- BN (space group Fmm2): HSE06@PBE calculated direct gap Eg,dir 5.916 eV; vs lab value: BN (hexagonal (layered), P63/mmc): smallest direct gap = 6.42 eV (film, 300 K, photocurrent excitation spectroscopy)
- zinc-blende BP (space group F-43m): GW (G₀W₀@PBE) calculated direct gap Eg,dir 4.342 eV; vs lab value: BP (F-43m): smallest direct gap = 4.25 eV (film, photo- and electroreflectance)